rVV10 gives trigonal Zr₃S₂Se₄ in P3̄m1 a volume of 25 Å³ per atom.
When unstrained GaN (P63mc) is measured, a = 3.189, c = 5.185 Å (300 K) and the density is 6.1 g/cm³ (298 K). r2SCAN predicts that wurtzite GaN in P63mc (+2% biaxial strain in the (11-20) plane) has a lattice constant a of 3.222 Å, a lattice constant c of 5.287 Å, a density of 5.943 g/cm³, a mean distance to the nearest neighbour of 1.957 Å, a shortest distance from Ga to its first shell of neighbours of 1.957 Å and a longest distance from Ga to its first shell of neighbours of 1.981 Å.
r²SCAN+D3(BJ) gives trigonal SiP in P3̄m1 ((0001)-plane biaxial strain: -1%) a strain normal to the (0001) plane of 0.859 %.
In experiments on unstrained AlAs (zinc blende, F-43m), the highest zone-centre phonon is 363 cm⁻¹ (Raman). PET-MAD-S 1.6 (machine-learned potential) gives B8 AlAs ((0001)-plane biaxial strain: +1.2%) (remark: without LO-TO splitting) a highest zone-center phonon of 392 cm⁻¹.
r²SCAN+SOC gives WIr2Cu in I4/mmm a formation energy of -0.2 eV per atom.
Experimentally, SnAg3 (Pmmn) has a formation enthalpy of -0.04862 eV/atom (298.15 K, solid-state EMF at 327-427 K). PET-OMAD-S (machine-learned potential) gives epsilon-SnAg₃ in Pmmn a formation energy of 0.0 eV per atom.
LDA predicts that hexagonal Ag₅Sc in P6̄2m has a formation energy of -0.2 eV per atom.
r2SCAN gives Cu2Ag3 in Immm a density of states within about 0.2 eV of the Fermi level of 0.253 states/eV per atom.